First-principles data

compound	symmetry	system	method	calculated smallest direct gap [eV]	observed
4H-silicon carbide	P6_3mc	started as P63mc	PW91	3.362	SiC (3C, F-43m): smallest direct gap = 6.0 eV (298 K)
chalcopyrite copper indium diselenide	-	at 2 GPa	DFT-HSE06	0.696	CuInSe2 (chalcopyrite, I-42d) at ambient pressure: band gap = 1.02 eV (approximate)
Ruddlesden-Popper Ba2PbO4	I4/mmm	-	DFT (LDA)	1.534	-
galena (lead(II) sulfide)	-	started as R3m	DFT-PBEsol	0.207	smallest direct gap = 0.41 eV (rocksalt, 300 K)
SnC3O8	C2	on the lattice of GeC3O8	mBJ	5.065	-
LiBiO2	R-3m	-	WC	1.292	-
Si6GeC5	P31m	+1% biaxial strain in the (0001) plane	HSE06@PBE	2.478	-
WMoS2Se2	P3m1	+2% biaxial strain in the (0001) plane	GFN1-xTB (tight binding)	0.448	WMoS2Se2 (alloy, P63/mmc): optical gap = 1.74 eV (nanostructure, UV-Vis absorbance)
SiO2	P6222	-	DFT-r2SCAN	6.334	SiO2 (P42/mnm): optical gap = 8.75 eV (single crystal, 290 K, optical absorption threshold)
In2AlN3	I-4m2	-	HSE03	1.219	-
Sb3GaSe4Te2	-	ultrathin sheet, +0.5% biaxial strain in its plane	DFT-PBE	0.548	-
wurtzite GaN	P63mc	at 3 GPa	PBE0@PBE	3.715	GaN (2H, P63mc) at ambient pressure: band gap = 3.44 eV (direct)
Hf3ZrO8	Pmm2	+1% uniaxial strain along [001], other dimensions held	DFT (LDA)	4.462	-
PbGeZr2O6	P4/mmm	-	PBE0@PBE	3.834	-
2H-tungsten diselenide	-	-1.5% biaxial strain in the (0001) plane	LDA (VWN)	1.711	unstrained WSe2 (P63/mmc): smallest direct gap = 1.69 eV (0 K, reflectance of the A exciton)
Na2O	Pnma	-	revPBE+D3	2.052	-
In4Ga3ScN8	Pm	-	DFT-PBE	0.476	-
wurtzite indium(III) phosphide	-	+1.5% uniaxial strain along [0001]	revPBE	0.354	InP (P63mc): band gap = 1.42 eV (nanostructure, 300 K, photoluminescence)
InGa3S4	P3m1	+3% uniaxial strain along [1-100]	DFT (LDA)	0.699	-
Ba2ZrPbO6	P4/mmm	-	DFT-r2SCAN	2.526	-
HfSnO4	P-4m2	-	DFT-PBE	2.145	-
Cs4InNbBr12	R-3m	+0.8% uniaxial strain along [11-20]	HSE06@PBE	2.055	-
ZrSi2O6	C222	-3% biaxial strain in the (100) plane	DFT-PBEsol	5.268	-
Mg5Zn3O8	R3m	-	DFT-HSE06	4.242	-